Simulation summary

compound & symmetry & case & functional & bulk modulus B$_{0}$ [GPa] & measured \\
\hline
cerium monoxide & Fm-3m & spin polarisation off & r2SCAN & 158 & - \\
ZrMo$_{3}$B$_{2}$C$_{2}$ & Amm2 & - & r2SCAN & 290 & - \\
TaCoB$_{2}$ & Pnma & - & r2SCAN & 314 & - \\
CrIrO$_{4}$ & Cmmm & - & r2SCAN & 257 & - \\
Fe$_{3}$Rh$_{4}$Al & P4/mmm & - & r2SCAN & 215 & - \\
SrRu3O9 & P21/m & - & r2SCAN & 126 & - \\
In4SnSe8 & R3m & - & r2SCAN+rVV10 & 48 & - \\
LaMgCu$_{2}$ & P6$_{3}$/mmc & - & r2SCAN & 59 & - \\
BaNi12Si6 & R-3m & - & r2SCAN & 113 & - \\
LaFe4Sb12 & Im-3 & - & r2SCAN & 73 & bulk modulus = 88.9 GPa (polycrystal, experimental value quoted from Recknagel et al.) \\
PdPS & Pbcn & - & r2SCAN+rVV10 & 71 & - \\
Zr$_{3}$Cu$_{3}$C & Fd-3m & - & r2SCAN & 151 & - \\
PbCuAsO$_{4}$ & P-1 & - & r2SCAN+U & 31 & - \\
AgZn$_{2}$GaS$_{4}$ & Pmn2$_{1}$ & - & r2SCAN & 73 & - \\
KNbS$_{2}$ & P6$_{3}$/mmc & - & r2SCAN & 78 & - \\
Ca$_{5}$Ir$_{19}$P$_{12}$ & P-62m & - & r2SCAN & 218 & - \\
Dy2IrGa3 & P63/mmc & - & r2SCAN & 116 & - \\
MgIn$_{2}$C$_{2}$ & P-3m1 & - & r2SCAN & 98 & - \\
Zr$_{2}$Se$_{3}$ & C2/m & - & r2SCAN & 71 & - \\
Mg$_{2}$MnGa$_{3}$ & Cmcm & - & r2SCAN & 63 & - \\
Mn2Ga3 & P4/m & - & r2SCAN & 90 & - \\
Hg$_{2}$BeTe$_{3}$ & Cmc2$_{1}$ & - & r2SCAN+rVV10 & 48 & - \\
CuSbS & Pnma & - & r2SCAN+rVV10 & 67 & - \\
Rb$_{2}$SnO$_{2}$ & P2$_{1}$2$_{1}$2$_{1}$ & - & r2SCAN & 20 & - \\
α-Sr$_{2}$VO$_{4}$ & - & - & r2SCAN & 148 & bulk modulus = 135 GPa (powder, Vinet fit) \\
AlSbO3 & R-3 & - & r2SCAN+rVV10 & 49 & - \\
Sr2OsH6 & Fm-3m & - & r2SCAN & 54 & - \\
Zn$_{3}$BeTe$_{4}$ & P-43m & - & r2SCAN & 52 & - \\
BaSrMo$_{2}$O$_{6}$ & Fm-3m & - & r2SCAN & 188 & - \\
Na$_{3}$(BH$_{4}$)$_{2}$ & R-3m & - & r2SCAN & 14 & - \\
CaCrO(PO$_{4}$) & C2/c & - & r2SCAN+U & 128 & - \\
Fe$_{15}$Pt & Pm-3m & - & r2SCAN & 187 & - \\